compound  symmetry  case  method  remark  result  measured
RuNbO4  P21/c  -  MACE-MPA-0 (machine-learned potential)  -  minimum optical phonon frequency ω_min at the Γ point (imaginary modes negative) 52.32 1/cm  -
La3O6Sc  P3m1  -  LAK  doubtful: it includes the strain energy of another functional's geometry  E_form -3.7 eV/atom  -
La2NiS4  I4/mmm  -3% uniaxial strain along [001], other dimensions held  MACE-MPA-0 (machine-learned potential)  -  energy difference ΔE with respect to the unstrained lattice 9.878 meV atom⁻¹; tension-positive uniaxial stress -4.687 GPa  -
HfMnO3  R3c  +1.5% (0001) biaxial strain, out-of-plane dimension fixed  PBEsol+U  -  magnetization M 0.0 μ_B/atom  -
O8Si3Zr  P3m1  -  MACE-MPA-0 (machine-learned potential)  -  average volume per atom 20 Å3/atom  -
CHfNZr  P1  -  MACE-MPA-0 (machine-learned potential)  -  E_form -1.3 eV/atom  -
CuAu-type In0.5Ga0.5P  -  -  GW (G₀W₀@PBE)  -  computed E_gap 1.4 eV  In0.5Ga0.5P (phase not stated): band gap = 1.8 eV
HfSTe  P3m1  +1% uniaxial strain along [11-20]  PBE+D3(BJ)  -  average volume per atom 25 Å3/atom  -
ordered Rb0.5Li0.5TaO3  R3  at the lattice parameters of KLiTa2O6  DFT (PBE)  -  effective mass of electrons 0.63 m0  -
ordered In0.8Ga0.2P  R3m  -  DFT (PBE)  -  computed E_gap 0.4 eV  In0.8Ga0.2P (alloy, F-43m): band gap = 1.54 eV (single crystal, 300 K, direct, absorption)
diamond (carbon)  -  biaxial ε_∥ = +3.6%, (001) plane  DFT (PBEsol)  -  mass density 3.351 g/cm^3; mean nearest-neighbor separation 1.570 Å; minimum distance from C to its nearest neighbors 1.570 Å; maximum distance from C to its first-shell neighbors 1.570 Å; strain perpendicular to the (001) plane -0.927 %  unstrained C (diamond, Fd-3m): density = 3.52 g/cm³ (CVD)
CHfMo  P3m1  -  DFT (PBEsol)  -  a-axis lattice constant 3.109 Å; unit-cell edge length c 4.962 Å; mass density 11.46 g/cm^3; mean nearest-neighbor separation 2.169 Å  -
InO3W  Pm-3m  -  PET-OMat-S (machine-learned potential)  without LO-TO splitting  highest optical phonon frequency at Γ 497 1/cm  -
PbBr2  Cmce  +1% biaxial strain in the (001) plane  DFT-LDA  -  computed E_gap 2.2 eV  unstrained PbBr2 (Pnma): band gap = 4.1 eV (8 K, two-photon excitation spectroscopy)
PbCaHf2O6  P4/mmm  -  DFT-LDA  doubtful  effective mass of electrons 0.70 m0  -
TmCo2Ge3  Pbcm  -  DFT (PBE)  -  a-axis lattice constant 12.11 Å; b-axis length 5.659 Å; unit-cell edge length c 5.530 Å  -